DFT results

r2SCAN predicts that fct iron platinum (remark: without LO-TO splitting) has a maximum zone-center phonon frequency (no LO-TO splitting) of 239 cm-1.
r2SCAN+U gives MnTiO3 [R3c] (remark: without LO-TO splitting) a maximum zone-center phonon frequency (no LO-TO splitting) of 773 cm-1. Experimentally, MnTiO3 (ilmenite, R-3) has a highest zone-centre phonon of 684 cm⁻¹ (ceramic, 300 K, Raman spectroscopy).
r2SCAN gives the strontium molybdenum nitride Sr3MoN4 [C2/c, no. 15] (remark: without LO-TO splitting) a maximum zone-center phonon frequency (no LO-TO splitting) of 870 cm-1.
r2SCAN predicts that 1M-K3Co(CN)6 (remark: without LO-TO splitting) has a maximum zone-center phonon frequency (no LO-TO splitting) of 2208 cm-1.
r2SCAN gives HoBi2O4Br [P4/mmm, no. 123] (remark: without LO-TO splitting) a maximum zone-center phonon frequency (no LO-TO splitting) of 550 cm-1.
r2SCAN predicts that K3GdSi2O7 [P63/mcm] (remark: without LO-TO splitting) has a maximum zone-center phonon frequency (no LO-TO splitting) of 1055 cm-1.
r2SCAN gives silver tetracyanoborate [P-43m, no. 215] (remark: without LO-TO splitting) a maximum zone-center phonon frequency (no LO-TO splitting) of 2321 cm-1.
r2SCAN+U predicts that the manganese zirconium oxide Mn2ZrO6 [C2/m, no. 12] (remark: has imaginary modes; without LO-TO splitting) has a maximum zone-center phonon frequency (no LO-TO splitting) of 773 cm-1.
r2SCAN gives the titanium carbide Ti8C5 [R-3m, no. 166] (remark: without LO-TO splitting) a maximum zone-center phonon frequency (no LO-TO splitting) of 701 cm-1.
r2SCAN predicts that Dy3NS3 [Pnma, no. 62] (remark: without LO-TO splitting) has a maximum zone-center phonon frequency (no LO-TO splitting) of 622 cm-1.
r2SCAN+U predicts that hexagonal FeInO3 [P63/mmc] (remark: without LO-TO splitting) has a maximum zone-center phonon frequency (no LO-TO splitting) of 654 cm-1.
r2SCAN+rVV10 gives RbAl(NH2)4 [P4/n, no. 85] (remark: without LO-TO splitting) a maximum zone-center phonon frequency (no LO-TO splitting) of 3552 cm-1. Experimentally, it has a highest zone-centre phonon of 3400 cm⁻¹ (infrared spectroscopy).
r2SCAN+U gives double perovskite bismuth nickel manganese oxide [P21/c, no. 14] (remark: without LO-TO splitting) a maximum zone-center phonon frequency (no LO-TO splitting) of 609 cm-1.
r2SCAN predicts that ordered Sc0.125Ga0.875N [Cm, no. 8] (remark: without LO-TO splitting) has a maximum zone-center phonon frequency (no LO-TO splitting) of 711 cm-1.
r2SCAN+rVV10 gives SbP2O6F [C2/c] (remark: has imaginary modes; without LO-TO splitting) a maximum zone-center phonon frequency (no LO-TO splitting) of 1303 cm-1.
r2SCAN+rVV10 predicts that Ba4CaTe5 [R-3m] (remark: without LO-TO splitting) has a maximum zone-center phonon frequency (no LO-TO splitting) of 188 cm-1.
r2SCAN gives orthorhombic perovskite lanthanum scandate (remark: without LO-TO splitting) a maximum zone-center phonon frequency (no LO-TO splitting) of 669 cm-1.
r2SCAN+rVV10 predicts that Rb2AuSbS4 [Pbcm, no. 57] (remark: has imaginary modes; without LO-TO splitting) has a maximum zone-center phonon frequency (no LO-TO splitting) of 422 cm-1.
r2SCAN+U predicts that vanadium dioxide [I4/m, no. 87] (remark: without LO-TO splitting) has a maximum zone-center phonon frequency (no LO-TO splitting) of 785 cm-1. In experiments on VO2 (low-temperature phase, P21/c), the highest zone-centre phonon is 710 cm⁻¹ (infrared-active, E perpendicular to a_m, infrared spectroscopy).
r2SCAN+U+rVV10 predicts that the manganese tin fluoride MnSn2F6 [C2/c, no. 15] (remark: has imaginary modes; without LO-TO splitting) has a maximum zone-center phonon frequency (no LO-TO splitting) of 470 cm-1.
r2SCAN+rVV10 gives Rb6H5Cl [C2/m, no. 12] (remark: without LO-TO splitting) a maximum zone-center phonon frequency (no LO-TO splitting) of 718 cm-1.
r2SCAN gives the zinc molybdenum nitride ZnMoN2 [P63mc, no. 186] (remark: without LO-TO splitting) a maximum zone-center phonon frequency (no LO-TO splitting) of 870 cm-1.
r2SCAN predicts that Y3O3Se [R-3, no. 148] (remark: without LO-TO splitting) has a maximum zone-center phonon frequency (no LO-TO splitting) of 500 cm-1.
r2SCAN predicts that tantalum pentoxide [Pmma, no. 51] (remark: has imaginary modes; without LO-TO splitting) has a maximum zone-center phonon frequency (no LO-TO splitting) of 909 cm-1.